Compound, Space group, Case, Functional, Remark, Result, observed
orthorhombic BiSbO₄, "Cmmm, no. 65", +2.4% uniaxial strain along [010], GGA-PBE, -, average volume per atom 15.0 Å^3/atom, "unstrained BiSbO4 (C2/c): volume 12.86 Å³/atom (293 K, diffraction)"
Mo2Se2TeS, -, "sheet, +1.5% biaxial strain in its plane", CHGNet 0.3.0 (machine-learned potential), without LO-TO splitting, highest-frequency Γ mode without LO–TO splitting 261 cm⁻¹, -
orthorhombic MnPO₄, "Cmcm, no. 63", +2% biaxial strain in the (001) plane, GGA-PBEsol, -, density of states within about 0.4 eV of the Fermi energy 0.147 states/eV per atom; spin polarization around the Fermi energy 99.94 %; largest local spin magnetic moment μ_spin 3.208 Bohr magnetons, -
In2PSb, P-4m2, -, LDA, -, GH 25.20 GPa; Hill Young's modulus EH 65.81 GPa; c11 94.81 GPa; c12 30.59 GPa; c13 44.93 GPa; c33 77.83 GPa, -
spinel Y₂CdS₄, -, -, r²SCAN, without LO-TO splitting, highest-frequency Γ mode without LO–TO splitting 335 cm⁻¹, -
tetragonal Pb₂ZrNbO₆, "P4/mmm, no. 123", -, GGA-PBEsol, -, average volume per atom 13.8 Å^3/atom, -
Sn3N4, I-43d, -, r2SCAN+D3(BJ)-ATM, -, E_f 0.17 eV per atom, -
SnMgSe2, P4mm, at 3 GPa, r2SCAN+rVV10, -, density of states within about 0.2 eV of the Fermi energy 0.131 states/eV per atom, -
monoclinic NbVO₅, "Cm, no. 8", -2.4% biaxial strain in the (001) plane, GGA-PBEsol, doubtful, hole effective mass mh* harmonically averaged over directions 2.120 m₀, -
orthorhombic ordered Ba₀.₅Sr₀.₅ZrO₃, "Imm2, no. 44", at 16 GPa, rigid-ion Morse (force field), -, average volume per atom 13.4 Å^3/atom, -
ordered Hf₀.₈Ti₀.₂Se₂, -, ultrathin sheet, GGA-PBEsol, -, valence band maximum below the vacuum level 5.32 eV, -
monoclinic ordered Ta₀.₂₅Nb₀.₇₅Sb, "C2, no. 5", -, GGA-PBEsol, -, computed E_gap 0.00 eV, -
monoclinic ordered GeS₀.₂₅Se₀.₇₅, "Pm, no. 6", -, PBE0, -, computed minimum direct energy gap 2.312 eV, -
monoclinic Al₆Te₂Se₃S, "Cm, no. 8", -, PET-OMAD-S+D3(BJ) (machine-learned potential), -, average volume per atom 24.9 Å^3/atom, -
orthorhombic Co₃Pd, "Imm2, no. 44", spins alternating (100) planes, GGA-PBEsol, doubtful: it includes the strain energy of another functional's geometry, total energy with respect to the ferromagnetically initialised solution 277.8 meV per Co atom, -
CaMn3Zr4O12, Im-3, -, r²SCAN, -, largest local spin magnetic moment μ_spin 4.520 Bohr magnetons, -
monoclinic Ge₃C, "P2/m, no. 10", -1.2% biaxial strain in the (001) plane, r²SCAN, -, lattice parameter a 5.938 angstrom; b 3.573 angstrom; c lattice constant 6.513 angstrom; density 5.527 g/cm3; mean nearest-neighbour (NN) spacing 2.010 angstrom; shortest C nearest-neighbour distance 1.512 angstrom, -
galena (PbS), -, -, GW (G₀W₀@LDA), -, computed E_gap 0.77 eV, band gap 0.41 eV (bulk)
trigonal ordered Sc₀.₂₅In₀.₅Ga₀.₂₅N, "P3m1, no. 156", at 2.5 GPa, GGA-PBE, -, average volume per atom 14.4 Å^3/atom, -
SnS₂, -, ultrathin sheet, GGA-PBEsol, -, valence band maximum below the vacuum level 6.33 eV, -
trigonal ordered AlIn₀.₅Ga₀.₅O₃, "P3̄m1, no. 164", -, CHGNet 0.3.0 (machine-learned potential), -, average volume per atom 10.6 Å^3/atom, -
monoclinic Bi₃AlO₆, "Cm, no. 8", -, GGA-PBE, doubtful, c lattice constant 7.452 angstrom, -
A15 Nb3Pt, Pm-3n, -, GGA-PBE, doubtful: it includes the strain energy of another functional's geometry, E_f -0.40 eV per atom, -
GeSe, -, ultrathin sheet, r²SCAN, -, CBM depth below vacuum 3.26 eV, -
WMoSe3Te, P3m1, -, HSE, -, computed minimum direct energy gap 1.170 eV, -
LiInCl4, R-3m, at 4 GPa, PET-OMAD-S (machine-learned potential), -, average volume per atom 20.3 Å^3/atom, -
Ni2AuSn, Fm-3m, -, r²SCAN, without LO-TO splitting, highest-frequency Γ mode without LO–TO splitting 195 cm⁻¹, -
orthorhombic ordered Zr₀.₂₅Ti₀.₇₅O₂, "Cmmm, no. 65", -, GGA-PBE, doubtful, average electron effective mass 0.96 m₀, -
GaAlAs2, Cm, "+1.6% uniaxial strain along [100], other dimensions held", LDA, -, computed E_gap 0.80 eV, -
CaCu5-type SrCu₅, -, -, GGA-PBEsol, -, density of states within about 0.2 eV of the Fermi energy 0.452 states/eV per atom, -
NaPt3Al, P6/mmm, -, PET-OMAD-S (machine-learned potential), -, average volume per atom 16.8 Å^3/atom, -
fcc Cu, -, "+3% uniaxial strain along [111], other dimensions held", PBE+rVV10L, -, "DOS(EF) 0.307 states/eV per atom; ⟨vF⟩ 10.83 10⁵ m/s; strain energy 7.377 meV/atom; uniaxial stress (+ tensile, − compressive) 6.352 GPa", -